1. zircon lutetium orthovanadate: HSE06 computed smallest direct gap 4.59 eV, volumetric mass density 6.26 g/cc, decomposition energy (negative if stable) -192 meV/atom [experiment: band gap = 3.8 eV (single crystal), density = 6.266 g/cm³ (zircon-type, single crystal, 296 K, X-ray density, single-crystal X-ray diffraction)]
2. Be4MgS2Se3 (Cmc2_1): r2SCAN+rVV10 net magnetic moment μ 0.00 μB/atom
3. (2-1-13) rhenium(VII) oxide surface (R-3): r2SCAN (remark: perhaps lowered by a distortion) E_surf 0.08 J/m2
4. Ag9MgRu10Sc10Zr5 (I4): r2SCAN net magnetic moment μ 0.00 μB/atom
5. C3Hf2N2TiZr2 (Cm): r2SCAN bulk modulus K 252 GPa
6. CdCuMgRhSb2 (Cc): r2SCAN+rVV10 net magnetic moment μ 0.00 μB/atom
7. Ag6NbP5N12 (Pc): r2SCANh net magnetic moment μ 0.00 μB/atom
8. Li3I2Br (Cmc21): HSE06 E_form -1.47 eV per atom
9. Li2MnO12W3 (P2/c), element: O: r2SCAN+U surface oxygen vacancy formation energy 0.18 eV
10. (11-2) mercuric chromate surface (C2/c), on: cation: r2SCAN+U H2O adsorption energy at a metal or metalloid cation site -0.64 eV, NH3 adsorption energy at a metal or metalloid cation site -0.88 eV, adsorption energy difference (H2O minus NH3) at a metal or metalloid cation site 0.24 eV
11. Ge7Nb10 (P-31m): r2SCAN volume 16.7 A^3/atom
12. Magnéli phase O15V8: r2SCAN maximum local moment m_max 1.14 μ_B, μ_0M_s 0.51 T, Fermi-level spin polarization magnitude 100 %, energy change from FM to the most stable non-FM ordering 14 meV per magnetic atom
13. Zr19Te20 (P63/mmc), (0001) surface: r2SCAN E_surf 0.07 J/m2
14. (310) InN3SnZn surface (Cc): r2SCAN+rVV10 (remark: may be polar) E_surf 1.84 J/m2
15. Pt3Sc (R-3m): r2SCAN volume 15.8 A^3/atom [experiment: Pt3Sc (Pm-3m): volume = 15.45 Å³/atom (diffraction)]
16. AgLi5O4 (C2/m): r2SCAN volume 10.1 A^3/atom
17. (10-12) Ni3Pd3Ti2 surface (P6_3/mmc), spin-unpolarized: r2SCAN E_surf 2.19 J/m2
18. UB2 (P6/mmm): PBEsol E_form -0.59 eV per atom [experiment: formation enthalpy = -0.568 eV/atom (298 K)]
19. FeMn2Rh4Sb (P4/mmm): r2SCAN shear modulus 54 GPa, E-modulus 148 GPa
20. Mo6N2PtZn3 (R32): r2SCAN bulk modulus K 258 GPa
21. Fe6Ga6Hf (Immm): r2SCAN E_form -0.25 eV per atom
22. SiTe3Y (R-3): r2SCAN E_form -0.92 eV per atom
23. C4GeMo2Ti3 (P6_3/mmc): r2SCAN bulk modulus K 246 GPa
24. Ce2O6Zr (P-3m1): r2SCAN bulk modulus K 207 GPa